DFT results

AuCu4Ag2In2 [C2/m] by r2SCAN meta-GGA => D_calc 10.57 g cm⁻³, avg. NN distance r_NN 2.657 angstrom, unit-cell parameter a 9.417 angstrom, b-axis length 3.540 angstrom, lattice parameter c 8.886 angstrom, ∠(a, c) of the conventional cell 108.1 degrees
Mn2FeCo [I4/mmm], Zn replacing Mn, sublattice concentration 1/16 by DFT (PBEsol) (remark: doubtful) => mean density of states in a window of roughly ±0.4 eV centred on E_F 1.004 states/eV per atom, spin polarization near E_F -11.82 %, cell spin magnetic moment 9.667 μ_B, maximum spin magnetic moment on a single atom 2.107 μ_B
ScHfZr6 [Amm2], neutral Sc vacancy, 32-atom cell, from the pure elements by SOGGA (remark: doubtful: it includes the strain energy of another functional's geometry) => defect formation energy 2.95 eV
(010)-oriented MgNiSi surface [Pnma], slab thickness = 5.9 Å by TM => E_vac − E_F 4.27 eV
CdZn2S2Se [R3m], neutral Se vacancy, 24-atom simulation cell, with respect to the elemental phases by DFT (PBEsol) => defect formation energy 1.57 eV
Mg2PN3 [Cmc21], Sb replacing P, sublattice concentration 1/12 by r²SCAN+rVV10 => calculated maximum bandgap in the neighbourhood of the Fermi energy 3.667 eV, calculated E_LUMO − E_HOMO 3.667 eV; vs experiment: undoped Mg2PN3 (Cmc21): band gap 5.0 eV (powder, diffuse reflectance)
Hg2PoTe [P4/mmm] by HSE06 hybrid DFT => mean density of states in a window of roughly ±0.4 eV centred on E_F 0.448 states/eV per atom, formation energy referenced to the Fm-3m phases of HgPo and HgTe 4.786 meV/atom
(11-20)-oriented YGa3Al2 surface [P-3m1], slab thickness = 4.5 Å by r²SCAN+SOC (remark: doubtful) => mean density of states in a window of roughly ±0.2 eV centred on E_F 0.578 states/eV per atom
Sr2CaIn2As4 [P-1], neutral O at an interstitial site, 36-atom simulation cell, with respect to the elemental phases by MACE-MPA-0+D3(BJ) (machine-learned potential) => defect formation energy -2.51 eV
Ti2ZrMoTe8 [P2/m], two-dimensional (2D) nanosheet, 1 ML by HSE06 hybrid DFT (remark: not the ground state; doubtful) => spin polarization near E_F 54.91 %
BaSr2Cu [R-3m] by DFT (PBEsol) => compression modulus 13 GPa
Cs2KRhF6 [Fm-3m], Ba replacing K, sublattice concentration 1/4 by PET-OMat-S (machine-learned potential) => substitution energy -1.69 eV
(110)-oriented W2Mo3 surface [I4/mmm], slab thickness = 6.7 Å by DFT (PBEsol) => surface formation energy 3.40 J m-2
BiSO [I4/mmm], neutral S vacancy, 30-atom simulation cell, with respect to the elemental phases by r2SCAN meta-GGA => defect formation energy 0.54 eV
Nb2Ta3Al [R-3m] by SCAN => mean density of states in a window of roughly ±0.4 eV centred on E_F 0.891 states/eV per atom
In6TeS2Se3 [Cm] by r2SCAN meta-GGA => hole effective mass m_h* harmonically averaged over directions 0.264 m0
BaPdSiGe2 [I4mm] by DFT-LDA => calculated bandgap 0.00 eV
Pd3PtNi6 [Pm] by r2SCAN meta-GGA => average bond length from Pt to its 12 closest atoms 2.699 angstrom, average bond length from Pd to its 12 closest atoms 2.647 angstrom
beta-MoGe2 [I4/mmm], Cd substituting for Ge, 1 in 18 by r²SCAN+SOC => substitution energy 1.46 eV
La2Pd3AuAs4 [P-4m2], neutral Pd vacancy (5-fold site), 30-atom simulation cell, with respect to the elemental phases by PET-OMat-S (machine-learned potential) => defect formation energy 1.41 eV
Co2ZnSi [P4/mmm], (110) surface, 7.6 Å film by HSE06 hybrid DFT => calculated bandgap 0.00 eV
(110)-oriented TiCu2Ga surface [Fm-3m], slab thickness = 8.4 Å by r2SCAN meta-GGA => surface formation energy 1.77 J m-2
Sc3Ru2Ni [P4/mmm] by MACE-MPA-0 (machine-learned potential) => V/N 16.4 Å^3/atom
(001)-oriented protactinium(IV) chloride surface [I41/amd], slab thickness = 7.5 Å by HSE06 hybrid DFT => calculated bandgap 2.05 eV
Mg5Ta4 [I4/mmm] by PET-OMAD-S (machine-learned potential) => elastic constant C44 62.96 GPa, highest Γ-point phonon frequency of the simulation cell 268.9 cm^-1, isotropic Poisson ratio (VRH) 0.267, aggregate compressional wave velocity V_P 3.933 km/s, transverse wave speed c_T in a polycrystalline solid 2.216 km/s, Debye temperature from elastic wave velocities 272.7 K
(311)-oriented tricopper germanide surface [Pm-3m], slab thickness = 11.0 Å by r²SCAN+SOC (remark: doubtful: it includes the strain energy of another functional's geometry) => surface formation energy 1.30 J m-2
(010)-oriented NbRhNi surface [Amm2], slab thickness = 7.2 Å by HSE06 hybrid DFT => E_vac − E_F 4.20 eV
stannite-type Cu2HgGeTe4 by SevenNet-l3i5 (machine-learned potential) => V/N 29.6 Å^3/atom
Hf2TiSe2Te4, Bi replacing Te (next to 3 Hf) in a sheet, sublattice concentration 1/12 by DFT (PBEsol) => E_vac − E_F 4.88 eV
KCNSe [P21/c], Cs substituting for K, 1 in 8 by DFT (PBEsol) (remark: doubtful: the cell isn't fully relaxed) => substitution energy -0.10 eV
YScInAl [P4mm], Hg replacing In, sublattice concentration 1/8 by HSE06 hybrid DFT => substitution energy -0.13 eV
Ba2ZnO3 [C2/c], Fe replacing Zn, sublattice concentration 1/4 by PBEsol+DMFT => largest paramagnetic-state d-shell local moment at long times 3.799 μ_B, max. instantaneous d moment 3.829 μ_B